1. tetragonal MgZn$_{2}$O$_{3}$ (space group I$\bar{4}$m2), (100) biaxial strain, ε = +0.5%: PBEsol c 13.59 Å, mass per unit volume 4.719 g/cm³, mean nearest-neighbour (NN) spacing 1.975 Å, shortest Zn–neighbor distance in the first coordination shell 1.980 Å, first-shell Zn bond distance (max.) 1.984 Å, relative change in the (100) interplanar spacing -0.461 %
2. Zn4SSe2Te (space group I-4), +1.5% uniaxial strain along [100]: PBE c 11.47 Å, mass per unit volume 4.971 g/cm³, mean nearest-neighbour (NN) spacing 2.452 Å, shortest Te–neighbor distance in the first coordination shell 2.629 Å, first-shell Te bond distance (max.) 2.630 Å, average transverse strain -0.531 %
3. rhombohedral Al$_{2}$NP (space group R$\bar{3}$m), under uniaxial strain of +1.5% in the [1$\bar{1}$00] direction: PBEsol c 16.57 Å, mass per unit volume 3.465 g/cm³, mean nearest-neighbour (NN) spacing 2.197 Å, shortest N–neighbor distance in the first coordination shell 2.122 Å, first-shell N bond distance (max.) 2.221 Å, average transverse strain -0.608 %
4. rhombohedral Ti$_{4}$HfCN$_{4}$ (space group R3m), under uniaxial strain of -2% in the [11$\bar{2}$0] direction: PBE c 37.56 Å, mass per unit volume 7.224 g/cm³, mean nearest-neighbour (NN) spacing 2.136 Å, shortest Hf–neighbor distance in the first coordination shell 2.224 Å, first-shell Hf bond distance (max.) 2.260 Å, average transverse strain 0.470 %
5. trigonal NiAgIn$_{3}$ (space group P3m1), (10$\bar{1}$0) biaxial strain, ε = +0.5%: PBE c 5.573 Å, mass per unit volume 8.139 g/cm³, mean nearest-neighbour (NN) spacing 2.748 Å, shortest Ni–neighbor distance in the first coordination shell 2.709 Å, first-shell Ni bond distance (max.) 3.129 Å, relative change in the (10$\bar{1}$0) interplanar spacing -0.479 %
6. Li4NH (space group I41/a), +2% biaxial strain in the (100) plane: PBEsol c 10.01 Å, mass per unit volume 1.227 g/cm³, mean nearest-neighbour (NN) spacing 1.943 Å, shortest Li–neighbor distance in the first coordination shell 1.922 Å, first-shell Li bond distance (max.) 2.191 Å, relative change in the (100) interplanar spacing -1.896 %; vs experiment: unstrained Li4NH (tetragonal low-temperature phase, I41/a): a = 4.886, c = 9.918 Å (298 K, powder XRD)
7. tetragonal BaSrRu$_{2}$O$_{6}$ (space group P4/mmm), (100) biaxial strain, ε = -1.5%: PBEsol c 7.781 Å, mass per unit volume 7.151 g/cm³, mean nearest-neighbour (NN) spacing 2.113 Å, shortest Sr–neighbor distance in the first coordination shell 2.687 Å, first-shell Sr bond distance (max.) 2.794 Å, relative change in the (100) interplanar spacing 1.376 %
8. rhombohedral CoNiC2O6 (space group R-3), biaxially strained by -1.6% in the (10-10) plane: PBE c 14.72 Å, mass per unit volume 4.294 g/cm³, mean nearest-neighbour (NN) spacing 1.451 Å, shortest Ni–neighbor distance in the first coordination shell 2.059 Å, first-shell Ni bond distance (max.) 2.096 Å, relative change in the (10$\bar{1}$0) interplanar spacing 1.178 %
9. trigonal TiCrS$_{2}$ (space group P$\bar{3}$m1): PBE c 5.962 Å, mass per unit volume 4.462 g/cm³
10. rhombohedral LiAsSe$_{2}$ (space group R$\bar{3}$m): r2SCAN (remark: doubtful) c 19.31 Å
11. trigonal GaAl$_{2}$Sb$_{3}$ (space group P3m1), (10$\bar{1}$0) biaxial strain, ε = +1.6%: PBEsol c 10.81 Å, mass per unit volume 4.555 g/cm³, mean nearest-neighbour (NN) spacing 2.669 Å, shortest Sb–neighbor distance in the first coordination shell 2.664 Å, first-shell Sb bond distance (max.) 2.701 Å, relative change in the (10$\bar{1}$0) interplanar spacing -1.040 %
12. trigonal Cd$_{3}$S$_{2}$Se (space group P$\bar{3}$m1), (10$\bar{1}$0) biaxial strain, ε = +1.5%: PBEsol c 9.657 Å, mass per unit volume 6.350 g/cm³, mean nearest-neighbour (NN) spacing 2.719 Å, shortest Se–neighbor distance in the first coordination shell 2.794 Å, first-shell Se bond distance (max.) 2.817 Å, relative change in the (10$\bar{1}$0) interplanar spacing -1.443 %
13. rhombohedral MgCdZn$_{2}$O$_{4}$ (space group R3m), (11$\bar{2}$0) biaxial strain, ε = +0.75%: PBEsol c 33.11 Å, mass per unit volume 5.331 g/cm³, mean nearest-neighbour (NN) spacing 1.992 Å, shortest Zn–neighbor distance in the first coordination shell 1.962 Å, first-shell Zn bond distance (max.) 2.010 Å, relative change in the (11$\bar{2}$0) interplanar spacing -0.771 %
14. trigonal Sc$_{2}$InN$_{3}$ (space group P$\bar{3}$m1), (10$\bar{1}$0) biaxial strain, ε = -2%: r2SCAN c 15.33 Å, mass per unit volume 5.964 g/cm³, mean nearest-neighbour (NN) spacing 2.228 Å, shortest N–neighbor distance in the first coordination shell 2.212 Å, first-shell N bond distance (max.) 2.324 Å, relative change in the (10$\bar{1}$0) interplanar spacing 1.092 %
15. rhombohedral Tl$_{3}$AsSe$_{3}$ (space group R3m), (10$\bar{1}$0) biaxial strain, ε = +2%: PBE c 7.421 Å, mass per unit volume 6.875 g/cm³, mean nearest-neighbour (NN) spacing 2.738 Å, shortest Se–neighbor distance in the first coordination shell 2.427 Å, first-shell Se bond distance (max.) 2.433 Å, relative change in the (10$\bar{1}$0) interplanar spacing -2.472 %; vs experiment: unstrained Tl3AsSe3 (R3m): a = 9.8, c = 7.08 Å, density 7.83 g/cm³
16. trigonal LaYSc$_{2}$O$_{6}$ (space group P$\bar{3}$m1), (10$\bar{1}$0) biaxial strain, ε = +1%: PBE c 12.52 Å, mass per unit volume 4.685 g/cm³, mean nearest-neighbour (NN) spacing 2.135 Å, shortest La–neighbor distance in the first coordination shell 2.403 Å, first-shell La bond distance (max.) 2.413 Å, relative change in the (10$\bar{1}$0) interplanar spacing -0.971 %
17. YScInN3 (space group P3m1), +1.6% biaxial strain in the (10-10) plane: PBEsol c 8.077 Å, mass per unit volume 6.214 g/cm³, mean nearest-neighbour (NN) spacing 2.295 Å, shortest In–neighbor distance in the first coordination shell 2.306 Å, first-shell In bond distance (max.) 2.404 Å, relative change in the (10$\bar{1}$0) interplanar spacing -0.955 %
18. rhombohedral SnGe$_{4}$ (space group R3m), (010) biaxial strain, ε = +1.2%: PBE c 52.04 Å, mass per unit volume 5.070 g/cm³, mean nearest-neighbour (NN) spacing 2.548 Å, shortest Ge–neighbor distance in the first coordination shell 2.511 Å, first-shell Ge bond distance (max.) 2.713 Å, relative change in the (010) interplanar spacing -0.603 %
19. rhombohedral CoNiSi$_{4}$ (space group R$\bar{3}$m), under uniaxial strain of +1% in the [11$\bar{2}$0] direction: PBEsol c 37.00 Å, mass per unit volume 5.005 g/cm³, mean nearest-neighbour (NN) spacing 2.280 Å, shortest Si–neighbor distance in the first coordination shell 2.246 Å, first-shell Si bond distance (max.) 2.684 Å, average transverse strain -0.282 %
20. rhombohedral CoCu (space group R$\bar{3}$m), under uniaxial strain of +1.5% in the [11$\bar{2}$0] direction: PBE c 12.69 Å, mass per unit volume 8.839 g/cm³, mean nearest-neighbour (NN) spacing 2.493 Å, shortest Co–neighbor distance in the first coordination shell 2.493 Å, first-shell Co bond distance (max.) 2.566 Å, average transverse strain -0.457 %
21. AuLi2AsTe4 (space group P-42m): PBEsol (remark: doubtful) c 6.183 Å
22. rhombohedral SrMgS$_{2}$ (space group R$\bar{3}$m), under uniaxial strain of -1% in the [11$\bar{2}$0] direction: PBE c 19.60 Å, mass per unit volume 3.260 g/cm³, mean nearest-neighbour (NN) spacing 2.752 Å, shortest Mg–neighbor distance in the first coordination shell 2.686 Å, first-shell Mg bond distance (max.) 2.720 Å, average transverse strain 0.282 %
23. Fe3SeTe2 (space group P4mm), +3% uniaxial strain along [100]: PBE+D3(BJ) c 18.12 Å, mass per unit volume 7.152 g/cm³, mean nearest-neighbour (NN) spacing 2.471 Å, shortest Te–neighbor distance in the first coordination shell 2.552 Å, first-shell Te bond distance (max.) 2.583 Å, average transverse strain -1.166 %
24. Cs4MnAs2Cl12 (space group R-3m), -0.75% uniaxial strain along [1-100]: PBEsol c 35.53 Å, mass per unit volume 3.570 g/cm³, mean nearest-neighbour (NN) spacing 2.645 Å, shortest Cl–neighbor distance in the first coordination shell 2.335 Å, first-shell Cl bond distance (max.) 2.725 Å, average transverse strain 0.184 %
25. hexagonal TaWCo$_{6}$ (space group P$\bar{6}$m2), under uniaxial strain of +2.4% in the [11$\bar{2}$0] direction: PBEsol c 4.057 Å, mass per unit volume 12.95 g/cm³, mean nearest-neighbour (NN) spacing 2.463 Å, shortest Co–neighbor distance in the first coordination shell 2.413 Å, first-shell Co bond distance (max.) 2.761 Å, average transverse strain -0.653 %
26. tetragonal Sr$_{2}$TiTaO$_{6}$ (space group P4/mmm), under uniaxial strain of +1.5% in the [100] direction: PBE c 8.009 Å, mass per unit volume 6.367 g/cm³, mean nearest-neighbour (NN) spacing 2.150 Å, shortest Sr–neighbor distance in the first coordination shell 2.719 Å, first-shell Sr bond distance (max.) 2.969 Å, average transverse strain -0.306 %
27. AlInGa6As8 (space group I-42m), +1% uniaxial strain along [100]: LDA c 22.61 Å, mass per unit volume 5.270 g/cm³, mean nearest-neighbour (NN) spacing 2.448 Å, shortest Al–neighbor distance in the first coordination shell 2.437 Å, first-shell Al bond distance (max.) 2.437 Å, average transverse strain -0.315 %
28. trigonal AlB$_{2}$P$_{2}$As (space group P3m1), (10$\bar{1}$0) biaxial strain, ε = +2%: PBEsol c 9.160 Å, mass per unit volume 3.444 g/cm³, mean nearest-neighbour (NN) spacing 2.086 Å, shortest Al–neighbor distance in the first coordination shell 2.376 Å, first-shell Al bond distance (max.) 2.418 Å, relative change in the (10$\bar{1}$0) interplanar spacing -1.210 %
29. Ge3Si (space group P-4m2), -1% biaxial strain in the (100) plane: PBEsol c 5.553 Å, mass per unit volume 4.674 g/cm³, mean nearest-neighbour (NN) spacing 2.409 Å, shortest Si–neighbor distance in the first coordination shell 2.397 Å, first-shell Si bond distance (max.) 2.409 Å, relative change in the (100) interplanar spacing 0.512 %
30. LaCeBr6 (space group P-6), -2% uniaxial strain along [11-20]: PBE c 4.475 Å, mass per unit volume 4.960 g/cm³, mean nearest-neighbour (NN) spacing 3.087 Å, shortest Br–neighbor distance in the first coordination shell 3.072 Å, first-shell Br bond distance (max.) 3.735 Å, average transverse strain 0.507 %
31. hexagonal Hf$_{3}$Ru$_{3}$As$_{2}$P (space group P$\bar{6}$), (11$\bar{2}$0) biaxial strain, ε = -3%: PBEsol c 3.748 Å, mass per unit volume 12.54 g/cm³, mean nearest-neighbour (NN) spacing 2.499 Å, shortest Hf–neighbor distance in the first coordination shell 2.619 Å, first-shell Hf bond distance (max.) 3.573 Å, relative change in the (11$\bar{2}$0) interplanar spacing 2.936 %
32. hexagonal PdNi (space group P$\bar{6}$m2), (10$\bar{1}$0) biaxial strain, ε = +1.5%: PBEsol c 4.237 Å, mass per unit volume 10.56 g/cm³, mean nearest-neighbour (NN) spacing 2.613 Å, shortest Pd–neighbor distance in the first coordination shell 2.613 Å, first-shell Pd bond distance (max.) 2.700 Å, relative change in the (10$\bar{1}$0) interplanar spacing -1.535 %